DFT results

crystal & space group & system & method & E$_{f}$ [eV atom⁻¹] & measured \\
\hline
Hf3Zr2Sn3B & P63/mcm & - & r2SCAN meta-GGA & -0.7 & - \\
CaK$_{4}$Te$_{3}$ & I4/mcm & - & DFT (PBE) & -1.1 & - \\
La$_{4}$Sb$_{4}$SrTe & I4/mmm & - & r2SCAN meta-GGA & -1.6 & - \\
LaPt$_{2}$Sn$_{2}$ & P2$_{1}$/m & - & r2SCAN meta-GGA & -1.0 & - \\
F$_{4}$Li$_{2}$Pd & P2$_{1}$/c & - & r2SCAN meta-GGA & -2.4 & - \\
Si & Pm & - & DFT (PBE) & 0.1 & - \\
Ge$_{2}$Sr & Cmcm & - & r2SCAN meta-GGA & -0.3 & - \\
BeF2 & Imm2 & - & DFT (PBE) & -3.2 & BeF2 (phase not stated): formation enthalpy = -1026.8 kJ/mol (298 K) \\
LaMnO$_{3}$ & R$\bar{3}$c & - & r²SCAN+U & -3.0 & LaMnO3 (Pnma): formation enthalpy = -1425 kJ/mol (298.15 K, experimental standard enthalpy) \\
Co$_{4}$KO$_{8}$ & I4/m & - & r2SCAN meta-GGA & -1.4 & - \\
CaThF6 & P-6m2 & - & r²SCAN0 & -4.4 & - \\
F$_{5}$LaOPa & Amm2 & - & r2SCAN meta-GGA & -4.2 & - \\
AgIn & Pmma & - & r2SCAN meta-GGA & 0.0 & - \\
CrMgMnSe$_{3}$ & Cm & - & r²SCAN+rVV10 & -1.0 & - \\
Cl$_{6}$Cs$_{2}$KLu & Fm$\bar{3}$m & - & r²SCAN+rVV10 & -2.5 & - \\
Au$_{2}$MgO$_{4}$ & I4$_{1}$/a & - & r²SCAN+rVV10 & -1.0 & - \\
As$_{2}$ClNaO$_{3}$ & P6mm & - & r²SCAN+rVV10 & -1.5 & - \\
As$_{4}$Ge$_{5}$Te$_{5}$ & R3m & - & r²SCAN+D4 & 0.0 & - \\
F$_{4}$OP$_{2}$S & Cmc2$_{1}$ & - & r²SCAN+D4 & -2.1 & - \\
ClO$_{7}$Rb$_{2}$ & Imm2 & - & r2SCAN meta-GGA & -0.7 & - \\
Cs$_{3}$CuO$_{5}$Rh & C2/m & - & DFT (PBEsol) & -1.1 & - \\
BrCs$_{2}$I & P4/mmm & - & HSE06 hybrid DFT & -1.8 & - \\
AuPbSiTe$_{3}$ & C2/m & - & rev-vdW-DF2 & -0.1 & - \\
Ni$_{2}$Re$_{2}$Tc & Cmcm & - & r²SCAN+rVV10 & 0.0 & - \\
CoFe$_{2}$Ir & P4/mmm & - & r²SCAN+rVV10 & -0.2 & - \\
MoO$_{3}$ & I4/m & no spin & r2SCAN meta-GGA & -2.0 & MoO3 (molybdite, Pnma): formation enthalpy = -745.2 kJ/mol, or -1.931 eV/atom (298 K) \\
CdNi$_{2}$Pt$_{2}$ & I4/mmm & - & r2SCAN meta-GGA & -0.2 & - \\
Gd$_{2}$Pt$_{5}$SeZr & I4/mmm & - & r2SCAN meta-GGA & -1.3 & - \\
BiMn & P4/mmm & - & r2SCAN meta-GGA & 0.2 & BiMn (P63/mmc): formation enthalpy = -4.7 kcal/mol (298 K) \\
BrN$_{3}$OZr$_{3}$ & Cmcm & - & r²SCAN+rVV10 & -2.2 & - \\
Ag$_{2}$BS$_{4}$Y & I$\bar{4}$2m & - & r2SCAN meta-GGA & -0.9 & - \\
B$_{4}$OsW & P$\bar{6}$m2 & - & r2SCAN meta-GGA & -0.3 & - \\